1. monoclinic La2MnScSe6 [P2_1/c]: HSE06 calculated Eg 0.17 eV
2. monoclinic Na2CeCu2S4 [C2/m]: HSE06 calculated Eg 1.30 eV
3. monoclinic ReCl2F6 [Pc]: r²SCAN+rVV10 calculated Eg 0.43 eV
4. monoclinic BaPuCl4 [C2/c]: HSE06 calculated Eg 1.49 eV
5. rhombohedral TaHSeS [R3m]: HSE06 calculated Eg 2.47 eV
6. Zr6Rh7Al16 [Fm-3m]: r2SCAN calculated Eg 0.00 eV
7. tetragonal KTcP [P4/nmm]: r²SCAN+rVV10 calculated Eg 0.00 eV
8. FrAuBr2Cl [I4/mmm]: HSE06 calculated Eg 0.85 eV
9. RaZnAsF [P4/nmm]: HSE06 calculated Eg 0.86 eV
10. Cs2Ni2PuS4 [C2/m]: HSE06 calculated Eg 0.00 eV
11. orthorhombic Zr3Rh2Pd [Cmmm]: r2SCAN calculated Eg 0.00 eV
12. cubic Cs3Pb4Cl12 [Im-3]: r²SCAN+rVV10 calculated Eg 0.00 eV
13. orthorhombic Pd14AuGe [Amm2]: r2SCAN calculated Eg 0.00 eV
14. monoclinic LiInWF6 [C2/c]: HSE06 calculated Eg 2.10 eV
15. orthorhombic YCrB4 [Pbam]: r2SCAN calculated Eg 0.00 eV; vs experimental value: band gap 0.2 eV (orthorhombic YCrB4 type, 300 K, X-ray absorption and emission spectroscopy)
16. orthorhombic Rb2CuI2Cl2 [Cmce]: HSE06 calculated Eg 1.95 eV